Computed values

HSE03 gives Gd2CuO4 (I4/mmm) (-2.4% uniaxial strain along [100]) a theoretical VBM–CBM gap of 0.00 eV. Experimentally, unstrained Gd2CuO4 (I4/mmm) has a band gap of 1.41 eV (powder, diffuse reflectance).
DFT-PBEsol predicts that monoclinic CaLa2TiP4 (P2/m) has a theoretical VBM–CBM gap of 0.00 eV.
DFT-r2SCAN gives orthorhombic Mg4SSe2Te (C222) (-1.6% uniaxial strain along [001]) a theoretical VBM–CBM gap of 2.90 eV.
DFT-r2SCAN predicts that orthorhombic Ru3Rh (Pmm2) (on the lattice of Ru3Co) has a theoretical VBM–CBM gap of 0.00 eV.
SCAN+rVV10 predicts that TaNb3S8 (Imm2) (at 1.5 GPa) has a theoretical VBM–CBM gap of 0.00 eV.
evGW0@PBEsol gives MgZn4SSe4 (R3m) (+1.5% biaxial strain in the (10-10) plane) a theoretical VBM–CBM gap of 2.57 eV.
r2SCAN+rVV10 gives cubic TaPt (Pm-3m) a theoretical VBM–CBM gap of 0.00 eV. In experiments on TaPt (phase not stated), the band gap is 0 eV (a metal, no gap).
DFT-HSE06 gives orthorhombic AuLi2 (Pnma) a theoretical VBM–CBM gap of 0.00 eV.